Calculations on CuAlTe2 (R3m) with DFT-PBE yield an E_f of -0.2 eV per atom.
As measured, unstrained ZnS (P63mc) has a volume of 19.81 Å³/atom (diffraction). Calculations on wurtzite zinc monosulfide (P63mc) (+1.5% [1-100] uniaxial strain) with Stillinger-Weber (force field) yield a V/N of 20 Å³ per atom.
With HSE06@PBE, we obtain for orthorhombic perovskite potassium metaniobate (under uniaxial strain of +2% in the [100] direction, other dimensions fixed) a computed energy band gap of 4.0 eV.
With PET-MAD-S 1.6 (machine-learned potential), we obtain for B4CdSn (Pmmm) (remark: doubtful: it relaxed to a cell whose proportions differ from the given one's by over 8%; without LO-TO splitting) a maximum zone-center phonon frequency (no LO-TO splitting) of 733 cm-1.
Calculations on AlLaO8Ta2 (C2) (under biaxial strain of +2% in the (100) plane, other dimensions fixed) with DFT-PBE yield a mean nearest-neighbor separation of 1.946 Å, a minimum first-shell coordination distance d_min of Ta of 1.932 Å and a longest Ta bond length in the first coordination shell of 2.086 Å.
With r²SCAN+D3(BJ), we obtain for ordered In0.5Ga0.5S (P-6m2) an E_f of -0.8 eV per atom.
With hybrid DFT (HSE06), we obtain for AgCuIn2Se4 (Aem2) (remark: doubtful: it includes the strain energy of another functional's geometry) an E − E(I-4 ordering) of 37.28 meV atom⁻¹.
Calculations on TaNb3N4 (P-6m2) (-1.5% uniaxial strain along [0001]) with DFT-PBEsol yield a lattice constant a of 5.879 Å, a lattice constant c of 2.816 Å, a ρ of 10.16 g cm⁻³, a mean nearest-neighbor separation of 2.196 Å, a minimum first-shell coordination distance d_min of N of 2.190 Å and a longest N bond length in the first coordination shell of 2.214 Å.
Experiment gives NaCrS2 (R-3m) an ordered moment of 2.48 μB (for Cr, powder neutron diffraction). With hybrid DFT (HSE06), we obtain for O3-type NaCrS2 (R-3m) a largest on-site spin moment of 2.836 Bohr magnetons.
Calculations on Ga3AlN2As2 (P-4m2) with DFT-PBEsol yield an elastic constant C44 of 65.93 GPa.
With MS2, we obtain for CuTa (Pm-3m) (initial symmetry P4/mmm) (remark: doubtful) a N(E) within ~0.2 eV of EF of 0.420 states/eV per atom and a ⟨vF⟩ of 3.689 10⁵ m/s.
In experiments on unstrained WSe2 (P63/mmc), the band gap is 1.2 eV (indirect). With DFT (LDA), we obtain for 2H-WSe2 (P63/mmc) (+2% uniaxial strain along [1-100]) a computed energy band gap of 0.8 eV.
With DFT (LDA), we obtain for cubic dititanium carbide (under biaxial strain of +1% in the (001) plane, other dimensions fixed) a N(E) within ~0.4 eV of EF of 0.529 states/eV per atom.
With DFT-PBEsol, we obtain for LiSbTe2 (P-3m1) (-3% [0001] uniaxial strain) (remark: without LO-TO splitting) a maximum zone-center phonon frequency (no LO-TO splitting) of 261 cm-1.
Calculations on As2Be2Mg (P-3m1) (at the lattice parameters of MgBe2P2) with DFT (LDA) yield a B0 of 128 GPa.
With PET-OMat-S (machine-learned potential), we obtain for TiCu (R-3m) (remark: without LO-TO splitting) a maximum zone-center phonon frequency (no LO-TO splitting) of 243 cm-1.
Measurements on unstrained WO3 (P21/c) find a volume of 13.24 Å³/atom (diffraction). Calculations on monoclinic WO3 (P21/c) (+4.5% biaxial strain in the (001) plane) with PET-OMat-S (machine-learned potential) yield a V/N of 15 Å³ per atom.
With DFT (r2SCAN), we obtain for Y2ScInN4 (P2/m) a lowest zone-centre optic mode frequency (negative when imaginary) of 106.7 cm-1.
Calculations on ordered InSe0.5S0.5 (P-6m2) (under biaxial strain of +3% in the (0001) plane, other dimensions fixed) with PBE+D3(BJ) yield a mean nearest-neighbor separation of 2.624 Å, a minimum first-shell coordination distance d_min of In of 2.581 Å and a longest In bond length in the first coordination shell of 2.811 Å.
With DFT (r2SCAN), we obtain for Mn2O8SSe (Amm2) (biaxially strained by +2% in the (001) plane) a mh* (harmonic average over directions) of 1.229 m0, a largest on-site spin moment of 4.583 Bohr magnetons, a strain energy per atom of 3.764 meV atom⁻¹ and a direction-averaged in-plane stress σip (positive for tension) of 2.636 GPa.
With CHGNet 0.3.0+D3(BJ) (machine-learned potential), we obtain for Cl3Cs2I3Ni2 (Cm) (-0.5% [001] uniaxial strain) (remark: doubtful) a V/N of 31 Å³ per atom.
With SevenNet-0 (machine-learned potential), we obtain for NaSSeTi (Pmm2) (remark: without LO-TO splitting) a maximum zone-center phonon frequency (no LO-TO splitting) of 303 cm-1.
With DFT-PBEsol, we obtain for potassium hexabromoselenate(IV) (Fm-3m) (biaxially strained by +1% in the (001) plane) a ρ of 3.780 g cm⁻³, a mean nearest-neighbor separation of 2.809 Å, a minimum first-shell coordination distance d_min of Se of 2.563 Å, a longest Se bond length in the first coordination shell of 2.568 Å and an out-of-plane strain normal to (001) of -1.105 %.
With PBE+D3(BJ), we obtain for yttrium oxide iodide (P4/nmm) (at the lattice parameters of LaOI) a lowest zone-centre optic mode frequency (negative when imaginary) of 37.58 cm-1, a direction-averaged optical dielectric constant of 4.692, a zero-frequency electronic refractive index (directional average) of 2.166 and a birefringence Δn (ne − no) of -0.214.
With DFT-PBE, we obtain for Ge2HfO8Zr (Pmmm) a V/N of 12 Å³ per atom.
Measurements on unstrained AlP (cubic, F-43m) find a smallest direct gap of 3.6 eV (4.2 K, at Γ point). With DFT-PBE, we obtain for wurtzite aluminum monophosphide (P63mc) (biaxially strained by +2% in the (0001) plane) a computed minimum direct energy gap of 1.981 eV.
With DFT (LDA), we obtain for ordered Ta0.5Nb0.5C (P4/mmm) (at the lattice parameters of TaNbN2) a ⟨vF⟩ of 9.038 10⁵ m/s.
With AM05, we obtain for CGa2S (R3m) (-2% [0001] uniaxial strain) a strain energy per atom of 2.701 meV atom⁻¹ and a uniaxial stress (tension positive) of -2.907 GPa.
With DFT-PBEsol, we obtain for ordered GaP0.2As0.8 (Cm) an effective mass of electrons of 0.04 m0.
With GFN1-xTB (tight binding), we obtain for ordered Ga0.75Al0.25N (Pmc21) (under uniaxial strain of +3% in the [100] direction, other dimensions fixed) a strain energy per atom of 6.033 meV atom⁻¹ and a uniaxial stress (tension positive) of 4.858 GPa.
With DFT (r2SCAN), we obtain for AgGaO2 (R-3m) (on the lattice of AgInO2) a mean nearest-neighbor separation of 2.147 Å and an average of the 6 shortest interatomic distances from the Ga site of 2.132 Å.
With DFT-PBE, we obtain for B2GaP3 (Cmc21) (biaxially strained by +2.4% in the (100) plane) a strain energy per atom of 15.71 meV atom⁻¹ and a direction-averaged in-plane stress σip (positive for tension) of 7.035 GPa.